Calculated properties

With HISS, we obtain for RuSn (P6_3/mmc, no. 194) a calculated energy gap of 0.0 eV.

With hybrid DFT (HSE06), we obtain for YNiCdSi2 (I-4m2, no. 119) a calculated energy gap of 0.0 eV.

Calculations on Ta2WAl9 (Fmmm, no. 69) with optB88-vdW yield a volume per atom of 16 Å³/atom.

Calculations on TiNbAl4 (Amm2) with DFT (LDA) yield a volume per atom of 15 Å³/atom.

With DFT (PBEsol), we obtain for GdLiO2 (R-3m, no. 166) an incompressibility of 99 GPa.

With DFT (r2SCAN), we obtain for Ge2Si (P3m1, no. 156) (-2.25% biaxial strain parallel to (0001)) an out-of-plane strain normal to (0001) of 0.799 %.

Calculations on TiAg3 (P6_3/mmc, no. 194) (+2% biaxial strain parallel to (0001)) with EAM (force field) yield a volume per atom of 18 Å³/atom.

Calculations on ZnSbTe (Pmn21) with r2SCAN+SOC yield an electronic density of states near the Fermi level (within about 0.2 eV) of 0.403 states/eV per atom.

Calculations on TiPt6Pd (P4/mmm, no. 123) (5 GPa) with EAM (force field) yield a lowest q = 0 optical phonon frequency ν_opt (minus sign if imaginary) of 70.44 1/cm.

Calculations on ReSn4 (I4/mmm, no. 139) with hybrid DFT (HSE06) yield a volume per atom of 25 Å³/atom.

With B1WC, we obtain for CsInCl3 (Fm-3m, no. 225) a calculated energy gap of 2.1 eV. As measured, CsInCl3 (charge-ordered distorted double perovskite, I4/m) has an optical gap of 2.9 eV (300 K, optical absorbance in diamond anvil cell).

Calculations on Mo2RuIr5Al4 (I4/mmm, no. 139) with DFT (r2SCAN) yield a ΔE_f of -0.8 eV per atom.